DFT (r2SCAN) predicts that WVO4 in Imm2, #44 has a magnetization M of 0.50 Bohr magnetons per atom.
vdW-DF2 gives RbKPdBr3Cl in Pm, #6 an electron effective mass of 0.81 m₀.
PET-OMAD-S (machine-learned potential) predicts that Pd3Cu in Pmm2, #25 has an E_form of -0.03 eV per atom.
DFT (PBEsol) gives CoNi2In3 in P4/mmm (remark: without LO-TO splitting) a highest optical phonon frequency at Γ of 197 cm^-1.
PBE0 gives BeCdPb2P4 in I-4 a calculated energy gap of 1.08 eV.
hybrid DFT (HSE06) predicts that NaGaSi in P63/mmc, #194 has a calculated E_g^dir of 0.941 eV.
HSEsol gives MgCdPt2In2 in P-4m2, #115 (-2% equibiaxial strain in (001)) a calculated energy gap of 0.00 eV.
DFT (PBEsol) gives InAl3B2P6 in P3m1, #156 a bulk modulus of 92 GPa.
DFT (PBEsol) gives NaBeAs in P63/mmc, #194 a mean atomic volume of 18.5 Å3/atom. Experimentally, it has a volume of 18.85 Å³/atom (diffraction).
PET-MAD-S 1.6+D3(BJ) (machine-learned potential) predicts that Ga3PAs2 in I-4m2 has a mean atomic volume of 21.6 Å3/atom.
hybrid DFT (HSE06) predicts that BaSrPtGe in R3m, #160 has a softest optical mode frequency at q = 0 (negative if unstable) of 65.50 cm^-1.
DFT (PBEsol) gives Ge4Sn2S4TeSe in Cm, #8 (-1.5% equibiaxial strain in (001)) a mean atomic volume of 21.8 Å3/atom.
HISS+SOC predicts that KRbLi2Te2 in P4mm, #99 has a calculated energy gap of 3.19 eV.
DSH predicts that HfSn4S6Se4 in P3m1 (-0.75% biaxial strain in the (0001) plane) has a calculated energy gap of 1.11 eV.
PBEsol+D3(BJ) gives Ba2MgO3 in P-3m1 a softest optical mode frequency at q = 0 (negative if unstable) of 68.29 cm^-1.
hybrid DFT (HSE06) gives TaPt6Si4 in P-6m2, #187 an E_form of -0.70 eV per atom.
DFT (LDA) gives Na2PtSe2 in Cmc21, #36 ([010] axis strained by +2.4%, remaining dimensions unchanged) a calculated E_g^dir of 1.254 eV.
DFT (r2SCAN) predicts that NaLi2Lu3S6 in C2/m, #12 has an E_form of -2.11 eV per atom.
DFT (LDA) gives Li3SbSe2Te2 in Cmm2, #35 an electron effective mass of 0.49 m₀.
DFT (PBEsol) predicts that Ba4PtP in P2/m, #10 (-1% equibiaxial strain in (010)) has a calculated energy gap of 0.00 eV.
hybrid DFT (HSE06) gives ZrTiAgIn in P4mm, #99 a DOS within ~0.2 eV of E_F of 0.756 states/eV per atom and an average Fermi velocity of 3.246 10⁵ m/s.
PET-OMat-S (machine-learned potential) predicts that V3B4 in Immm, #71 (+2% strain applied along the [100] axis) has a softest optical mode frequency at q = 0 (negative if unstable) of 237.0 cm^-1.
DFT (PBEsol) predicts that BiSb3Si2O10 in P1, #1 has a mass density of 6.040 g/cm³, a mean nearest-neighbour (NN) spacing of 1.846 Å, an a of 5.336 Å, a b lattice parameter of 5.343 Å, a unit-cell parameter c of 8.070 Å and a Bi–neighbour distance averaged over the 6 closest atoms of 2.366 Å.
HISS predicts that In2Ga2S3Se in R3m, #160 has a calculated E_g^dir of 2.080 eV.